Simulation summary

Compound	Symmetry	Case	experiment	Method	Remark	Result
TaNbC2	P-3m1	-	-	a learned potential, on a structure that the potential relaxed and DFT didn't	-	MLIP-relaxed volume (no DFT relaxation) 11.63 Å³/atom; formation energy from a machine-learning potential on its own relaxed structure without DFT relaxation -0.325 eV/atom; energy relative to competing phases from a machine-learning potential, on a geometry optimized with the potential but not with DFT 407 meV atom⁻¹
GeI2	Fddd	-	GeI2 (P-3m1): formation enthalpy = -77.83 kJ/mol (powder, 298 K, solution calorimetry)	r2SCAN+rVV10	-	heat of formation -0.29 eV/atom
CsAlS3	P21/c	-	-	r2SCAN+rVV10	-	volume 27.9 Å³/atom
Sr3Cr2Ge3O12	Ia-3d	-	-	r2SCAN+rVV10, with faces that a learned potential relaxed and DFT didn't	-	formation energy of a 5 nm nanoparticle from MLIP-relaxed slabs (no DFT relaxation) -2.411 eV/atom
Ba6Ga10Al2O23(O2)	C2	-	-	r2SCAN	-	D_calc 4.92 g/cm^3; signed distance to the hull of all other phases (positive above) 28 meV atom⁻¹; cohesive energy (E_coh) 5.27 eV/atom
(100) Cu2SiSe3 surface	Imm2	-	-	r2SCAN	-	ionization energy 5.19 eV
(103) La3Mo2N6 surface	I4/mmm	-	-	r2SCAN	-	vacuum work function 2.47 eV
Ba4Zn4Ge19	R3	P_{Ge} center	-	a hydrogen-like model (on r2SCAN's band mass)	a hydrogen-like estimate	P donor ionization energy 0.01 eV; deepest defect level measured from the nearest band edge 0.01 eV
Bi2O3	Fd-3m	-	Bi2O3 (α, monoclinic, P21/c): band gap = 2.8 eV	r2SCAN+rVV10	-	calculated bandgap energy 2.95 eV
SrCa2Sn3Te6	P-3m1	-	-	HSE06+D3	-	volume 31.6 Å³/atom
RbY2AsTe2	P-3m1	-	-	HSE06	-	calculated bandgap energy 0.60 eV
Cu2S	P21	-	Cu2S (P43212): volume = 15.02 Å³/atom (diffraction)	r2SCAN	-	volume 14.9 Å³/atom